## NbYN2 (space group R-3m)
GGA-PBE results
average volume per atom: 12.3 Å^3/atom

## LiSiBO4 (space group I-4)
r²SCAN results
average volume per atom: 9.4 Å^3/atom
experiment: volume 9.29 Å³/atom (diffraction)

## wurtzite ZnS (space group P63mc)
r²SCAN results
average volume per atom: 19.6 Å^3/atom
experiment: volume 19.81 Å³/atom (diffraction)

## Sr2Sn (space group Pnma)
r²SCAN results
average volume per atom: 38.3 Å^3/atom
experiment: volume 37.95 Å³/atom (diffraction)

## ThSiSe (space group I4/mmm)
r²SCAN results
average volume per atom: 23.7 Å^3/atom

## TaK2SbO6 (space group Fm-3m)
r²SCAN results
average volume per atom: 12.6 Å^3/atom

## Pd5Y2Sr3 (space group P4/mmm)
r²SCAN results
average volume per atom: 23.8 Å^3/atom

## InOCl (space group Pmmn)
r²SCAN results
average volume per atom: 20.3 Å^3/atom